First-principles data

r2SCAN+rVV10 run on CuMg3AlTe5 in P21 finished: shear modulus = 16 GPa, Young's modulus = 43 GPa
r2SCAN+rVV10 run on Sc2TeSe2 in Fdd2 finished: shear modulus = 33 GPa, Young's modulus = 81 GPa
r2SCAN meta-GGA run on CoPtN in P4/mmm finished: shear modulus = 66 GPa, Young's modulus = 182 GPa
r2SCAN+U run on Al3MoO6 in R32 finished: shear modulus = 139 GPa, Young's modulus = 349 GPa
r2SCAN meta-GGA run on MgScZr3CN4 in Imm2 finished: shear modulus = 165 GPa, Young's modulus = 396 GPa
r2SCAN meta-GGA run on V11S21 in R-3 finished: shear modulus = 28 GPa, Young's modulus = 67 GPa
r2SCAN meta-GGA run on Ga2O3 in P6_3/mmc finished: shear modulus = 85 GPa, Young's modulus = 225 GPa; vs observed: Ga2O3 (C2/m): shear modulus 79.9 GPa (single crystal, resonant ultrasound spectroscopy), Young's modulus 209.3 GPa (single crystal, resonant ultrasound spectroscopy)
r2SCAN meta-GGA run on Ba5W4O15 in P6_3/mmc finished: shear modulus = 54 GPa, Young's modulus = 141 GPa
r2SCAN meta-GGA run on AgAuSc2O4 in P-6m2 finished: shear modulus = 41 GPa, Young's modulus = 113 GPa
r2SCAN meta-GGA run on LiCuZnSiS4 in P-42_1m finished: shear modulus = 30 GPa, Young's modulus = 77 GPa
r2SCAN meta-GGA run on RhNbO4 in Cmmm finished: shear modulus = 74 GPa, Young's modulus = 202 GPa
DFT-LDA run on YHf3N2 in P6_3/mmc finished: shear modulus = 98 GPa, Young's modulus = 245 GPa
r2SCAN meta-GGA run on Na2Ge2O5 in Pbca finished: shear modulus = 28 GPa, Young's modulus = 69 GPa
DFT (PBEsol) run on MgSc2O4 in Fd-3m finished: shear modulus = 76 GPa, Young's modulus = 195 GPa
r2SCAN+rVV10 run on GaHfSe3 in R-3 finished: shear modulus = 21 GPa, Young's modulus = 52 GPa
r2SCAN meta-GGA run on V2TeO7 in P212121 finished: shear modulus = 14 GPa, Young's modulus = 31 GPa
r2SCAN meta-GGA run on CoNiBeB in F-43m finished: shear modulus = 132 GPa, Young's modulus = 336 GPa
r2SCAN+rVV10 run on CsSeS in P2_1/c finished: shear modulus = 8 GPa, Young's modulus = 20 GPa
r2SCAN meta-GGA run on Ta2WCo2Au2 in I4/mmm finished: shear modulus = 57 GPa, Young's modulus = 155 GPa
r2SCAN meta-GGA run on Hf3Au2N2 in Pmmn finished: shear modulus = 82 GPa, Young's modulus = 216 GPa
r2SCAN meta-GGA run on Co5ZnGa4 in P4/mmm finished: shear modulus = 95 GPa, Young's modulus = 238 GPa
r2SCAN meta-GGA run on NaSrTiTaN4 in P4/nmm finished: shear modulus = 50 GPa, Young's modulus = 132 GPa
DFT (PBEsol) run on KHfTa2N4 in P-3m1 finished: shear modulus = 122 GPa, Young's modulus = 303 GPa
r2SCAN meta-GGA run on Mn3Fe9Co in P1 finished: shear modulus = 71 GPa, Young's modulus = 180 GPa